Computed values

## Al4NAs3 (Amm2, orthorhombic), ε_biax = +3% in the (010) plane
r2SCAN-L results
E_strain: 16.12 meV atom⁻¹
avg. in-plane stress (+ = tension): 4.477 GPa

## HfTiSe2Te2 (P-3m1, trigonal), +1.5% uniaxial deformation along [11-20]
HSE06+D3(BJ) results
mean atomic volume: 24 Å³/atom

## HfTaGaC (P-3m1, trigonal), ε_biax = +0.5% in the (11-20) plane
DFT-PBEsol results
mean atomic volume: 15 Å³/atom

## SnGeSi2O8 (Cmm2, orthorhombic)
PET-OMAD-S (machine-learned potential) results
mean atomic volume: 9 Å³/atom

## cubic BAs (F-43m)
DFT-r2SCAN results
static dielectric constant ε0: 9

## Sc3In2GaN6 (P-3m1, trigonal)
r2SCAN+rVV10 results
ΔEf: -1.1 eV atom⁻¹

## SrNi2Si2 (I4/mmm, tetragonal)
DFT-HSE06 results
remark: without LO-TO splitting
ω_max(Γ): 348 cm-1

## TiFeNiAl (F-43m, cubic), +4.5% biaxial strain parallel to (001), zero out-of-plane strain
PET-OMat-S (machine-learned potential) results
lowest optical phonon frequency at Γ (imaginary shown as negative): 166.4 cm-1

## HfTa2C3 (P-3m1, trigonal)
MS1 results
remark: doubtful
density of states within about 0.4 eV of the Fermi energy: 0.248 states/eV per atom

## SrCaZn2Sn2 (P3m1, trigonal)
DFT-HSE06 results
remark: doubtful: it relaxed to a cell whose proportions differ from the given one's by over 8%
mean atomic volume: 27 Å³/atom

## LiRuGa2 (Fm-3m, cubic)
AM05 results
mean atomic volume: 13 Å³/atom
experiment: volume = 14.03 Å³/atom (diffraction)

## scheelite-type yttrium orthovanadate
SevenNet-0 (machine-learned potential) results
mean atomic volume: 12 Å³/atom
experiment: YVO4 (I41/amd): volume = 13.28 Å³/atom (diffraction)

## Ca2O2Cl3 (C2/m)
DFT-r2SCAN results
lowest optical phonon frequency at Γ (imaginary shown as negative): 90.80 cm-1

## silver (Fm-3m, cubic)
AM05 results
calculated bandgap: 0.0 eV
experiment: band gap = 0 eV (a metal, no gap)

## GaAl5P6 (P-4m2)
PET-OMat-S (machine-learned potential) results
mean atomic volume: 21 Å³/atom

## ScAgSeTe (R-3m, rhombohedral)
DD-r2SCANH results
calculated smallest valence-to-conduction band gap at the same k-point: 1.991 eV